According to r2SCAN, a neutral S-site vacancy (V(S)) (6-fold site) in magnesium chromium sulfide Mg6CrS8 (Fm-3m) (30-atom cell, from the pure elements) has an E_form of 0.94 eV.

At the HSE06 level, the (110) surface of Y3Ru2Au (P4/mmm) (12.0 Å film) shows a WF of 3.51 eV.

According to r2SCAN, the (11-20) surface plane of magnesium zirconium oxide MgZrO3 (R-3) (8.0 Å film) has a valence band maximum below the vacuum level of 6.56 eV.

According to PBEsol, the (100) surface of Rh2CoSn (I4/mmm) (4.0 Å film) has a mean nearest-neighbour distance of 2.547 Å, a film thickness (nucleus to nucleus) of 2.777 Å and a closest atom–atom distance of 2.495 Å.

At the HSE06 level, a neutral Pb antisite on the Se site (Pb(Se)) (site 3 of 3) in lead tin selenide Pb3SnSe4 (Pmn2_1) (32-atom cell, from the pure elements) (remark: doubtful: it includes the strain energy of another functional's geometry) shows an E_form of 2.83 eV.

According to r2SCAN+D3(BJ), the (11-20) surface plane of intermetallic BaSrPt (P3m1) (4.4 Å film) has a γ_surf of 0.61 J/m².

Experimentally, PtF4 (Fdd2) has a volume of 12.71 Å³/atom (293 K, diffraction). According to BLYP, the platinum fluoride PtF4 (I4_1md) has a V/N of 13.5 Å^3/atom.

At the r2SCAN+SOC level, the (001) surface of Ag2Zn3Ga2 (C2/m) (6.5 Å film) shows a near-Fermi-level density of states (DOS, window half-width ≈ 0.2 eV) of 0.303 states/eV per atom.

According to r2SCAN+SOC, a neutral Ga antisite on the Y site (Ga(Y)) in intermetallic YGa5Al (P4/mmm) (28-atom cell, from the pure elements) has an E_form of 2.94 eV.

At the HSE06 level, intermetallic TiTaW2 (F-43m) shows a near-Fermi-level density of states (DOS, window half-width ≈ 0.4 eV) of 0.876 states/eV per atom.

At the PBEsol level, an In atom occupying an Al lattice site (In(Al)) in intermetallic CoPt2Al (I4/mmm) (1 in 8) shows an a of 3.887 Å, a unit-cell parameter c of 7.255 Å, a doped-site bond distance d_avg, averaged over the 12 nearest neighbours of 2.740 Å and a relative change in volume per atom of 1.462 %.

At the LAK level, a neutral Ge-site vacancy (V(Ge)) (site 1 of 2) in C3Ge2Sn5 (P3m1) (30-atom cell, from the pure elements) (remark: doubtful: it includes the strain energy of another functional's geometry) shows an E_form of -1.42 eV.

At the r2SCAN+SOC level, Ag substituting for Au (next to 6 Bi and 2 Cu) in Au2Cu4Sn3Bi3 (P3m1) (1 in 6) (remark: doubtful: it includes the strain energy of another functional's geometry) shows a ΔE_sub of 0.26 eV.

According to r2SCAN, a neutral Zn antisite on the La site (Zn(La)) in intermetallic CaLa2Zn3 (P4/mmm) (24-atom cell, from the pure elements) has an E_form of 0.92 eV.

According to PBEsol, the (010) surface plane of magnesium zinc telluride MgZnTe2 (Pna2_1) (13.3 Å film) has a valence band maximum below the vacuum level of 5.56 eV.

At the GAM level, a Tl atom occupying an In lattice site (Tl(In)) in intermetallic Ti5In2 (C2/m) (1 in 8) (remark: doubtful: it includes the strain energy of another functional's geometry) shows a ΔE_sub of 0.98 eV.

At the r2SCAN-L level, La substituting for Y in Y2HfN3 (I4/mmm) (1 in 10) (remark: doubtful: it includes the strain energy of another functional's geometry) shows a ΔE_sub of 1.57 eV.

At the optB86b-vdW level, intermetallic Ti2Ni3 (C2/m) shows a calculated band gap of 0.00 eV.

At the PET-MAD-S 1.6 (machine-learned potential) level, In3Ir2RhTi2Zr (Amm2) shows a formation energy of -0.62 eV per atom.

At the PBEsol level, the (100) surface plane of intermetallic Zr2IrZn (P2_1/m) (10.1 Å film) shows a WF of 4.25 eV.

At the HSE06 level, intermetallic NbVRh2In (I4mm) shows a V/N of 15.7 Å^3/atom.

According to HLE16, the (010) surface of BaAgBiTe3 (P21/m) (4.5 Å film) has a valence band maximum below the vacuum level of 5.93 eV.

At the HSEsol level, the (110) surface of VPtGa (I4mm) (7.8 Å film) shows a calculated band gap of 0.00 eV.

At the MACE-MPA-0 (machine-learned potential) level, double perovskite InO6ReSr2 shows a frequency of the lowest Γ-point optical mode (negative values denote imaginary frequencies) of 74.92 cm-1.

At the rev-vdW-DF2 level, bromine substituting for arsenic in rhombohedral As2Te3 (sublattice concentration 1/14) shows a calculated energy gap between occupied and unoccupied states of 0.000 eV.

According to PET-OMAD-S (machine-learned potential), Bi substituting for Si (next to 3 Pt and 6 Zr) in ZrPtSi (P31m) (1 in 9) has a ΔE_sub of 2.77 eV.

At the rev-vdW-DF2 level, infinite-layer CaCuO2 shows a near-Fermi-level density of states (DOS, window half-width ≈ 0.4 eV) of 0.187 states/eV per atom.

At the r2SCAN level, Ti4Mo (P-1) shows a near-Fermi-level density of states (DOS, window half-width ≈ 0.4 eV) of 1.291 states/eV per atom.

At the r2SCAN+rVV10 level, a neutral In-site vacancy (V(In)) (next to 3 Ag, 3 Au and 6 In) in intermetallic Au3Ag7In2 (P3m1) (48-atom cell) shows a near-Fermi-level density of states (DOS, window half-width ≈ 0.4 eV) of 0.281 states/eV per atom.

According to SOGGA11-X, P3SbSn2Sr4 (Cm) has a calculated band gap of 2.04 eV.

According to PBEsol, the rhodium zinc silicide Rh5Zn4Si (P4/mmm) has a V/N of 13.0 Å^3/atom.

At the r2SCAN level, Hf substituting for Zr (site 2 of 2) in LaZr4Se8 (R-3m) (1 in 16) shows a ΔE_sub of 0.12 eV.